{"compound": "tetragonal Cd2SSe", "space_group": "P4/mmm, no. 123", "system": "(110)-oriented surface, 8.3-Å-thick slab", "method": "DFT-r2SCAN", "remark": "doubtful: the gap is so narrow that the bands may be crossed or inverted", "theoretical band gap [eV]": 0.11}
{"compound": "rhombohedral MgZnO2", "space_group": "R-3m, no. 166", "system": "(11-20)-oriented surface, 4.5-Å-thick slab", "method": "DFT-PBEsol", "theoretical band gap [eV]": 0.29, "measured": "Mg0.5Zn0.5O (alloy): band gap 4.5 eV (film, metastable solid solution)"}
{"compound": "tetragonal Mg2PdZn", "space_group": "P4/mmm, no. 123", "system": "(110)-oriented surface, 9.1-Å-thick slab", "method": "revPBE", "theoretical band gap [eV]": 0.00}
{"compound": "α-MoSi2", "space_group": "I4/mmm", "system": "(001) surface, 15.6 Å film", "method": "DFT-PBEsol", "theoretical band gap [eV]": 0.00}
{"compound": "α-cristobalite-like CO2", "system": "(100)-oriented surface, 8.1-Å-thick slab", "method": "HSE06@PBE", "theoretical band gap [eV]": 6.89}
{"compound": "In2SeS", "space_group": "P3m1", "method": "DFT-PBE", "theoretical band gap [eV]": 0.52}
{"compound": "anti-CdCl2-type Cs2O", "system": "(11-20)-oriented surface, 18.6-Å-thick slab", "method": "HSE06@PBE", "theoretical band gap [eV]": 2.09, "measured": "Cs2O (R-3m): band gap 2.0 eV (n-type)"}
{"compound": "PtSb2", "space_group": "P-3m1", "system": "(10-10) surface, 13.8 Å film", "method": "DFT-r2SCAN", "theoretical band gap [eV]": 0.00, "measured": "bulk PtSb2 (pyrite, Pa-3): band gap 0.11 eV (little temperature dependence up to room temperature)"}
{"compound": "rhombohedral GeSe", "space_group": "R3m", "system": "(11-20) surface, 3.9 Å film", "method": "HSE06@PBE", "theoretical band gap [eV]": 1.60, "measured": "bulk GeSe (Pnma): band gap 1.0 eV (single crystal, optical absorption)"}
{"compound": "ZnAl2Se4", "space_group": "C2", "method": "HSE06@PBE", "theoretical band gap [eV]": 3.21, "measured": "ZnAl2Se4 (I-4): band gap 3.52 eV (13 K, optical energy gap)"}
{"compound": "diamond-cubic Ge", "space_group": "Fd-3m, no. 227", "system": "(001)-oriented surface, 5.8 Å thick hydrogen-passivated film", "method": "DFT-PBEsol", "theoretical band gap [eV]": 1.84}
{"compound": "α-quartz SiO2", "space_group": "P3221", "method": "DFT-r2SCAN", "theoretical band gap [eV]": 6.60, "measured": "band gap 9.0 eV (quartz, approximate)"}
{"compound": "PdSe2", "space_group": "Pa-3", "system": "(010) surface, 9.5 Å film", "method": "DFT-PBEsol", "theoretical band gap [eV]": 0.00, "measured": "bulk PdSe2 (layered pentagonal, Pbca): band gap 0.5 eV (optical transmission and reflection)"}
{"compound": "phenacite-type Ge3N4", "system": "(0001)-oriented surface, 4.7-Å-thick slab", "method": "HSE06@PBE", "theoretical band gap [eV]": 1.35}
{"compound": "rhombohedral ScGaF6", "space_group": "R-3, no. 148", "method": "DFT (LDA)", "theoretical band gap [eV]": 6.67}
{"compound": "orthorhombic RuNiSnSi", "space_group": "Pmn21, no. 31", "system": "(100)-oriented surface, 5.5-Å-thick slab", "method": "DFT-PBE", "theoretical band gap [eV]": 0.00}